DFT results

r²SCAN+rVV10 predicts that SrAu2GeSe2S2 in C2 has a rate of change of the band gap with pressure of -189 meV/GPa, a computed band gap volume deformation potential of 5.87 eV, a computed volume deformation potential of the minimum direct band gap of 5.85 eV and a K of 31.0 GPa.

r2SCAN meta-GGA predicts that PbCl2-type thorium disulfide has a rate of change of the band gap with pressure of -52.6 meV/GPa, a computed band gap volume deformation potential of 5.02 eV, a computed volume deformation potential of the minimum direct band gap of 5.02 eV and a K of 95.5 GPa. Measurements on it find a bulk modulus of 195 GPa.

r²SCAN+rVV10 predicts that ordered Bi2Te2.5S0.5 in Cm has a rate of change of the band gap with pressure of -145 meV/GPa, a computed band gap volume deformation potential of 3.87 eV, a computed volume deformation potential of the minimum direct band gap of 3.87 eV and a K of 26.6 GPa.

r2SCAN meta-GGA gives Pr3NbO7 in Cmcm (remark: 4f levels left out) a rate of change of the band gap with pressure of -6.5 meV/GPa, a computed band gap volume deformation potential of 0.84 eV, a computed volume deformation potential of the minimum direct band gap of 2.08 eV and a K of 131 GPa.

r²SCAN+U predicts that YBiCr2O8 in F222 has a rate of change of the band gap with pressure of -2.6 meV/GPa, a computed band gap volume deformation potential of 0.32 eV, a computed volume deformation potential of the minimum direct band gap of 0.61 eV, a d ln M/d ln V of 0.31 and a K of 123 GPa.

r²SCAN+U predicts that KCoAsO4 in R-3 has a rate of change of the band gap with pressure of 20.5 meV/GPa, a computed band gap volume deformation potential of -1.37 eV, a computed volume deformation potential of the minimum direct band gap of -1.38 eV, a d ln M/d ln V of 0.02 and a K of 66.8 GPa.

r²SCAN+U gives ZnNiAl4O8 in R3m a rate of change of the band gap with pressure of -2.2 meV/GPa, a computed band gap volume deformation potential of 0.47 eV, a computed volume deformation potential of the minimum direct band gap of 0.37 eV, a d ln M/d ln V of 0.01 and a K of 212 GPa.

r2SCAN meta-GGA gives SrCoOSe in P63mc a rate of change of the band gap with pressure of -24.5 meV/GPa, a computed band gap volume deformation potential of 1.54 eV, a computed volume deformation potential of the minimum direct band gap of 1.34 eV, a d ln M/d ln V of 0.18 and a K of 62.7 GPa.

r²SCAN+U predicts that Mn2O3 in C2/c has a rate of change of the band gap with pressure of -17.1 meV/GPa, a computed band gap volume deformation potential of 2.67 eV, a computed volume deformation potential of the minimum direct band gap of 2.71 eV, a d ln M/d ln V of 0.23 and a K of 156 GPa. Experimentally, Mn2O3 (phase not stated) has a bulk modulus of 169.1 GPa.

r²SCAN+rVV10 predicts that SrZnSnSe4 in Ama2 has a rate of change of the band gap with pressure of 4.0 meV/GPa, a computed band gap volume deformation potential of -0.15 eV, a computed volume deformation potential of the minimum direct band gap of -1.43 eV and a K of 36.3 GPa.

r2SCAN meta-GGA gives NaCaGeO3(OH) in P21 a rate of change of the band gap with pressure of 58.5 meV/GPa, a computed band gap volume deformation potential of -4.77 eV, a computed volume deformation potential of the minimum direct band gap of -4.97 eV and a K of 81.6 GPa.

r2SCAN meta-GGA gives potassium hexafluorozirconate in Cmcm a rate of change of the band gap with pressure of 19.0 meV/GPa, a computed band gap volume deformation potential of -0.89 eV, a computed volume deformation potential of the minimum direct band gap of -0.97 eV and a K of 46.7 GPa.

r2SCAN meta-GGA gives MgTa2O6 in P321 a rate of change of the band gap with pressure of 12.6 meV/GPa, a computed band gap volume deformation potential of -2.61 eV, a computed volume deformation potential of the minimum direct band gap of -2.49 eV and a K of 208 GPa. In the lab, MgTa2O6 (P42/mnm) shows a bulk modulus of 205.8 GPa (powder, high-pressure synchrotron X-ray diffraction).

r²SCAN+U predicts that orthoferrite EuFeO3 has a rate of change of the band gap with pressure of -4.2 meV/GPa, a computed band gap volume deformation potential of 0.78 eV, a computed volume deformation potential of the minimum direct band gap of 0.80 eV, a d ln M/d ln V of 0.11 and a K of 183 GPa.

r²SCAN+rVV10 predicts that RbFeS2 in C2/c has a rate of change of the band gap with pressure of -35.6 meV/GPa, a computed band gap volume deformation potential of 0.75 eV, a computed volume deformation potential of the minimum direct band gap of 0.81 eV, a d ln M/d ln V of 0.20 and a K of 21.0 GPa.

r2SCAN meta-GGA gives TlTcF6 in R-3m a rate of change of the band gap with pressure of -28.2 meV/GPa, a computed band gap volume deformation potential of 0.59 eV, a computed volume deformation potential of the minimum direct band gap of 0.38 eV, a d ln M/d ln V of -0.17 and a K of 20.8 GPa.

r2SCAN meta-GGA predicts that Li6Zr6HCl18 in P1 has a rate of change of the band gap with pressure of -12.8 meV/GPa, a computed band gap volume deformation potential of 0.30 eV, a computed volume deformation potential of the minimum direct band gap of 0.32 eV and a K of 23.6 GPa.

r2SCAN meta-GGA predicts that Lu2TiO5 in Pnma has a rate of change of the band gap with pressure of 3.9 meV/GPa, a computed band gap volume deformation potential of -0.60 eV, a computed volume deformation potential of the minimum direct band gap of -0.36 eV and a K of 156 GPa.

r²SCAN+rVV10 gives Yb(H2PO2)3 in C2/m a rate of change of the band gap with pressure of -12.7 meV/GPa, a computed band gap volume deformation potential of 0.21 eV, a computed volume deformation potential of the minimum direct band gap of 0.20 eV, a d ln M/d ln V of 0.00 and a K of 16.6 GPa.

r2SCAN meta-GGA gives ZrP2S6 in P42/m a rate of change of the band gap with pressure of 30.4 meV/GPa, a computed band gap volume deformation potential of -0.70 eV, a computed volume deformation potential of the minimum direct band gap of -0.15 eV and a K of 22.8 GPa.

r²SCAN+rVV10 gives ordered Mg0.5Hg0.5Se in P3m1 a rate of change of the band gap with pressure of 44.2 meV/GPa, a computed band gap volume deformation potential of -2.27 eV, a computed volume deformation potential of the minimum direct band gap of -2.27 eV and a K of 51.4 GPa.

r²SCAN+rVV10 gives Zn(NH3)CO3 in Pna21 a rate of change of the band gap with pressure of 64.8 meV/GPa, a computed band gap volume deformation potential of -1.47 eV, a computed volume deformation potential of the minimum direct band gap of -1.47 eV and a K of 22.7 GPa.

r²SCAN+rVV10 gives RbGeCl3 in P21/m a rate of change of the band gap with pressure of -75.1 meV/GPa, a computed band gap volume deformation potential of 1.06 eV, a computed volume deformation potential of the minimum direct band gap of 1.04 eV and a K of 14.1 GPa.

r2SCAN meta-GGA gives EuScO3 in Pnma a rate of change of the band gap with pressure of 7.0 meV/GPa, a computed band gap volume deformation potential of -1.19 eV, a computed volume deformation potential of the minimum direct band gap of -0.89 eV, a d ln M/d ln V of 0.16 and a K of 170 GPa.

r²SCAN+rVV10 predicts that ordered SrSe0.25S0.75 in P4/mmm has a rate of change of the band gap with pressure of -43.6 meV/GPa, a computed band gap volume deformation potential of 2.27 eV, a computed volume deformation potential of the minimum direct band gap of 2.27 eV and a K of 52.1 GPa.

r²SCAN+U predicts that KNaV4O9·2H2O in C2/c has a rate of change of the band gap with pressure of -9.9 meV/GPa, a computed band gap volume deformation potential of 0.43 eV, a computed volume deformation potential of the minimum direct band gap of 0.41 eV, a d ln M/d ln V of 0.14 and a K of 43.0 GPa.

r2SCAN meta-GGA predicts that Ca5CdO6 in C2/m has a rate of change of the band gap with pressure of 49.2 meV/GPa, a computed band gap volume deformation potential of -5.96 eV, a computed volume deformation potential of the minimum direct band gap of -7.07 eV and a K of 121 GPa.

r²SCAN+U predicts that Ba2CoNbO6 in I4/mmm has a rate of change of the band gap with pressure of 2.8 meV/GPa, a computed band gap volume deformation potential of -0.40 eV, a computed volume deformation potential of the minimum direct band gap of -0.56 eV, a d ln M/d ln V of 0.05 and a K of 143 GPa.

r2SCAN meta-GGA gives cadmium sulfate in Cmcm a rate of change of the band gap with pressure of 73.2 meV/GPa, a computed band gap volume deformation potential of -4.25 eV, a computed volume deformation potential of the minimum direct band gap of -5.76 eV and a K of 58.0 GPa.

r2SCAN meta-GGA gives Sn2OF5 in C2/m a rate of change of the band gap with pressure of -56.8 meV/GPa, a computed band gap volume deformation potential of 3.11 eV, a computed volume deformation potential of the minimum direct band gap of 2.87 eV and a K of 54.7 GPa.

r2SCAN meta-GGA gives La3BeSbS7 in P63 a rate of change of the band gap with pressure of -100 meV/GPa, a computed band gap volume deformation potential of 4.62 eV, a computed volume deformation potential of the minimum direct band gap of 4.62 eV and a K of 46.1 GPa.

r2SCAN meta-GGA gives AgCrTiSe4 in Ima2 a rate of change of the band gap with pressure of -44.9 meV/GPa, a computed band gap volume deformation potential of 3.16 eV, a computed volume deformation potential of the minimum direct band gap of 3.19 eV, a d ln M/d ln V of 0.52 and a K of 70.5 GPa.